Simulation summary

We ran hybrid DFT (HSE06) on AsNbOs (F$\bar{4}$3m) and found that its computed band gap is 0.9 eV.
When Al$_{3}$B$_{6}$KO$_{18}$Sr$_{4}$ (R$\bar{3}$) is calculated with DFT (r2SCAN), the volume is 11 Å³ per atom.
We ran DFT (r2SCAN) on the (100) surface of NaBaScWO6 (F-43m) and found that its ionization potential is 4.7 eV.
We ran r2SCAN+U on FeO$_{3}$Rb (Pnma) and found that its volume is 17 Å³ per atom.
We ran DFT (r2SCAN) on Ca$_{6}$O$_{8}$Ru (Fm$\bar{3}$m) and found that its density is 3.72 g/cm³, its energy above competing phases is 10 meV/atom and its cohesive energy is 5.60 eV/atom.
When the In$_{3}$Se$_{2}$Te$_{2}$(101) surface (C2/m) is calculated with r2SCAN+rVV10, the surface energy is 0.4 J/m².
When SrBe4O5 (Pmn21) is calculated with hybrid DFT (HSE06), the computed band gap is 5.0 eV.
When B$_{4}$O$_{3}$Ti$_{7}$ (Immm) is calculated with DFT (r2SCAN), the shear modulus is 149 GPa and the Young's modulus is 366 GPa.
When Cs2Sn2W3O12 (P213) is calculated with DFT (r2SCAN), the energy of formation is -2.1 eV per atom.
We ran r2SCAN+rVV10 on Na$_{2}$P$_{2}$Si$_{9}$ (P$\bar{4}$m2) and found that its energy of formation is -0.1 eV per atom.
When CsRbS (Pnma) is calculated with rev-vdW-DF2, the energy of formation is -1.1 eV per atom.
When AgInGeS₄(110) (Pna2₁) is calculated with DFT (r2SCAN), the ionization potential is 5.9 eV.
When Ca2Pd2Sb (Fdd2) is calculated with DFT (r2SCAN), the volume is 23 Å³ per atom.
When Al$_{3}$SbTe$_{3}$ (Pna2$_{1}$) is calculated with r2SCAN+rVV10, the energy of formation is -0.4 eV per atom.
We ran DFT (r2SCAN) on F$_{2}$GaHO (Pnma) and found that its net moment is 0.0 μB per atom.
We ran DFT (r2SCAN) on N$_{6}$Nb$_{3}$Sc (C2/m) and found that its net moment is 0.0 μB per atom.
When the F$_{4}$O$_{20}$SbSr$_{8}$Ta$_{3}$Zn$_{4}$(001) surface (P1) is calculated with r2SCAN+rVV10, the surface energy is 1.2 J/m².
When Cu$_{3}$Hf$_{5}$In$_{3}$Pb$_{2}$Pt$_{2}$ (Cm) is calculated with hybrid DFT (HSE06), the computed band gap is 0.3 eV.
We ran r2SCAN+rVV10 on AsSbTe$_{3}$ (P31c) and found that its net moment is 0.0 μB per atom.
We ran DFT (PBEsol) on the HfLuN$_{2}$(10$\bar{1}$7) surface (R$\bar{3}$m) and found that its work function is 2.7 eV.
We ran DFT (r2SCAN) on SbSiZr (P4/nmm) and found that its mean energy of a set of vacancies is 2.49 eV.
When BiLi$_{2}$O$_{6}$Ta (P2/c) is calculated with r2SCAN+rVV10, the volume is 11 Å³ per atom.
We ran r2SCAN+rVV10 on the PtRb$_{2}$Se$_{2}$(110) surface (Immm) and found that its ionization potential is 3.0 eV.
We ran DFT (r2SCAN) on the (10-10) surface of Y6Ni23 (P3m1) and found that its surface energy is 1.8 J/m².
When Bi$_{4}$Hg$_{4}$Pt$_{5}$ (R$\bar{3}$m) is calculated with DFT (r2SCAN), the computed band gap is 0.0 eV.
We ran r2SCAN+rVV10 on K2NaInSb2 (Ibam) and found that its volume is 34 Å³ per atom.
We ran DFT (r2SCAN) on AsMn (Fm$\bar{3}$m) and found that its volume is 18 Å³ per atom. Experimentally, AsMn (Pnma) has a volume of 16.73 Å³/atom (diffraction).
We ran hybrid DFT (HSE06) on CsGaSe$_{2}$-mC64 and found that its computed band gap is 2.9 eV.
We ran RPBE on the IMo$_{3}$S$_{3}$(10$\bar{1}$1) surface (R$\bar{3}$) and found that its adsorption energy of H by RPBE is 0.30 eV, its adsorption energy of OH by RPBE is 0.18 eV and its adsorption energy of H less that of OH by RPBE is 0.11 eV.
We ran DFT (r2SCAN) on the InNTi$_{2}$ MAX phase(10$\bar{1}$1) surface and found that its surface energy is 1.7 J/m².
When Ga$_{5}$HO$_{8}$ (P6$_{3}$mc) is calculated with DFT (r2SCAN), the volume is 10 Å³ per atom.
When GaO$_{4}$V (I$\bar{4}$) is calculated with HSE06 with spin-orbit coupling where it matters, at 300 K, the density-of-states mass of the electrons in HSE06 is 1.89 mₑ.